We ran SCAN on Hf2ZrC2N in P3m1 (-1.2% biaxial strain in the (0001) plane) and found that its calculated energy gap is 0.00 eV.
When FePd in R-3m (-3% biaxial strain in the (0001) plane) is calculated with MEAM (force field), the volume is 13.3 Å³ per atom.
We ran LAK on intermetallic PtMn in P4/mmm (at 10 GPa, started as Cmmm) and found that its calculated energy gap is 0.00 eV. In experiments on PtMn (P4/mmm) at ambient pressure, the band gap is 0 eV (metallic, no gap).
We ran DFT-PBEsol on lead zirconate titanate 50/50 (Pb2ZrTiO6) in Amm2 (+2% uniaxial strain along [100], other dimensions held) (remark: doubtful) and found that its average electron effective mass is 0.31 mₑ.